First-principles data

Within r2SCAN, NbN [P-62m, no. 189] is found to have a bulk modulus K of 300 GPa. Measurements on NbN (hexagonal epsilon-NbN, P63/mmc) find a bulk modulus of 373.3 GPa (ceramic, 300 K, ultrasonic interferometry).

Within r2SCAN, LiHo2Pt3 [C2/m] is found to have a bulk modulus K of 118 GPa.

CoTa8Si3 [P422, no. 89] was studied in PBEsol, where its bulk modulus K equals 229 GPa.

Mn3Ta3N [I4_1md, no. 109] was studied in r2SCAN, where its bulk modulus K equals 168 GPa.

DyNi4Si [Cmmm] was studied in r2SCAN, where its bulk modulus K equals 172 GPa.

Os4YSi2 [P4_2/mnm, no. 136] was studied in r2SCAN, where its bulk modulus K equals 257 GPa.

V5CuB6 [Amm2] was studied in r2SCAN, where its bulk modulus K equals 267 GPa.

Ni3Mo2P [R-3m, no. 166] was studied in r2SCAN, where its bulk modulus K equals 272 GPa.

ZnGaHfN3 [Cc] was studied in PBEsol, where its bulk modulus K equals 163 GPa.

YNi2Si2 [P4/nmm] was studied in r2SCAN, where its bulk modulus K equals 150 GPa.

ZnSbP [P41212] was studied in r2SCAN, where its bulk modulus K equals 58 GPa.

CoRe4V3 [Im-3m, no. 229] was studied in r2SCAN, where its bulk modulus K equals 299 GPa.

Within r2SCAN, Sn3PtO8 [P2/m, no. 10] is found to have a bulk modulus K of 217 GPa.

Within r2SCAN, ZnOsHf2 [P2_1/m, no. 11] is found to have a bulk modulus K of 130 GPa.

Sc6Ga2C [Fm-3m] was studied in r2SCAN, where its bulk modulus K equals 80 GPa.

Ta3GeC2 [P6_3/mmc, no. 194] was studied in r2SCAN, where its bulk modulus K equals 251 GPa.